Simulation summary

When Li2RaGeTe2Se2 (space group Fmm2) is calculated with LAK (remark: doubtful: it includes the strain energy of another functional's geometry), the ΔE_mix vs. I-42m Li2RaGeSe4 and I-42m Li2RaGeTe4 is 18.04 meV atom⁻¹.
When CaPd4Ga2Al (10-10) (space group R-3m) (slab thickness = 6.2 Å) is calculated with HSE, the vacuum work function is 3.8 eV.
We ran HSE on YPo (001) (space group Fm-3m) (slab thickness = 9.4 Å) (remark: doubtful: it includes the strain energy of another functional's geometry) and found that its surface energy σ is 0.3 J m⁻².
We ran HSE06+D3(BJ) on an atomically thin sheet of ZrBrCl (space group R3m) (2-layer stack) (remark: doubtful) and found that its CBM depth below vacuum is 3.3 eV.
We ran AM05 on SrCaGe (10-10) (space group P-62m) (slab thickness = 13.9 Å) and found that its vacuum work function is 0.9 eV.
When Ca_Zn (site 2 of 2) in Zn3Ta2O8 (space group C2/c) (on 1 of 6 sublattice sites) is calculated with MACE-MPA-0+D3(BJ) (machine-learned potential), the substitution energy E_sub is -3.6 eV.
When Hf3Zr3PdSb2 (space group P31m) is calculated with r²SCAN, the density of states N(E) averaged over approximately E_F ± 0.4 eV is 0.611 states/eV per atom.
We ran HSE03 on NbW3S3Se5 (space group Cm) and found that its density of states N(E) averaged over approximately E_F ± 0.4 eV is 0.248 states/eV per atom.
We ran MACE-MPA-0 (machine-learned potential) on Ti4MoWCr6 (space group I4/mmm) and found that its incompressibility is 187 GPa.
When Bi_P in orthorhombic WP (on 1 of 16 sublattice sites) is calculated with r²SCAN-L, the density of states N(E) averaged over approximately E_F ± 0.4 eV is 0.505 states/eV per atom.
When Va_Se[0] (2-fold site) in Al5As3Se3 (space group Pm) (supercell size: 33 atoms, reference: pure elements) is calculated with HSE (remark: doubtful: it includes the strain energy of another functional's geometry), the formation enthalpy is 2.6 eV.
We ran GGA-PBEsol on Sn2GeSi2 (100) (space group C2/m) (film thickness: 10.4 Å, termination: H) and found that its excess energy per unit surface area vs. the bulk and free H2 molecules is 0.346 J m⁻².
When the (001) surface of Au8ZnAl2 (space group P-1) (19.8 Å film) is calculated with HSE (remark: doubtful: it includes the strain energy of another functional's geometry), the surface energy σ is 1.0 J m⁻².
We ran rVV10 on an atomically thin sheet of NiBi2F8 (space group C2/m) (2-layer stack) (remark: not the ground state) and found that its maximum atom-resolved spin moment is 1.685 μB.
When RaTe (001) (space group Fm-3m) (slab thickness = 10.7 Å) is calculated with LAK, the CBM depth below vacuum is 2.2 eV.
We ran r²SCAN on S substituting for O (site 5 of 7) in BaV2P4O14 (space group P-1) (1 in 28) and found that its total spin moment per cell is 8 μB and its maximum atom-resolved spin moment is 1.667 μB.
We ran DFT-LDA on a neutral Ga vacancy (site 3 of 3) in InGa2P3 (space group P2) (24-atom cell, from the pure elements) (remark: doubtful: it includes the strain energy of another functional's geometry) and found that its formation enthalpy is 4.3 eV.
We ran vdW-DF-cx on Ni3Cu (110) (space group P4/mmm) (slab thickness = 7.0 Å) and found that its net magnetic moment μ is 0.4 μB per atom.
When KNi2Se2 (space group I4/mmm) is calculated with GGA-PBEsol, the cell volume per atom is 19 Å³ per atom. Experiment gives it a volume of 20.49 Å³/atom (diffraction).
We ran SevenNet-0 (machine-learned potential) on SrLa2ZrO6 (space group R3) and found that its formation energy from the elements is -3.3 eV/atom.
When AgAlSiTe2Se2 (space group C2) is calculated with GGA-PBEsol, the incompressibility is 36 GPa.
When Mg4PtCu (100) (space group I422) (slab thickness = 12.8 Å) is calculated with optB88-vdW, the vacuum work function is 3.6 eV.
We ran r²SCAN+rVV10 on Hf_Fe[0] (16-fold site) in HfFe5 (space group F-43m) (supercell of 24 atoms) and found that its density of states N(E) averaged over approximately E_F ± 0.4 eV is 0.426 states/eV per atom, its spin polarization around the Fermi energy is -14.64 %, its total spin moment per cell is 42.26 μB and its maximum atom-resolved spin moment is 3.038 μB.
When Y2InN (110) (space group Cmcm) (slab thickness = 10.3 Å) is calculated with mBEEF (remark: doubtful: it includes the strain energy of another functional's geometry), the surface energy σ is 1.2 J m⁻².
When LaSi (space group Cmcm) is calculated with MACE-MPA-0 (machine-learned potential), the incompressibility is 61 GPa.
We ran HSE on Ba2Mn2CoNiP4 (space group C222) and found that its formation energy from the elements is -0.5 eV/atom.
When K2NiF4-type K2CoF4 (001) (slab thickness = 6.5 Å) is calculated with HSE, the net magnetic moment μ is 0.4 μB per atom.
When Nb_Ti in TiMnTe4 (space group P-3m1) (on 1 of 4 sublattice sites) is calculated with HSEsol (remark: doubtful), the total spin moment per cell is 12.1 μB.
When CdBe2SeS2 (space group Cc) is calculated with PET-OMAD-S (machine-learned potential), the speed of sound (shear waves, polycrystal) is 3.021 km s⁻¹ and the elastic Debye temperature θ_D is 382.7 K.
When a (110)-oriented film of YAlSi (thickness ≈ 7 Å, indices referred to the ordered cell, In substituted for the outermost Al) is calculated with GGA-PBEsol, the vacuum work function is 4.0 eV.
When a neutral Pd vacancy (5-fold site) in LaPd2GaGe (space group P4/nmm) (30-atom cell, from the pure elements) is calculated with r²SCAN, the formation enthalpy is 1.9 eV.
When Fe_Y[0] in Y2FeC4 (space group Ibam) (supercell of 28 atoms) is calculated with r²SCAN, the density of states N(E) averaged over approximately E_F ± 0.4 eV is 0.244 states/eV per atom, the spin polarization around the Fermi energy is -4.12 %, the total spin moment per cell is 5.032 μB and the maximum atom-resolved spin moment is 3.129 μB.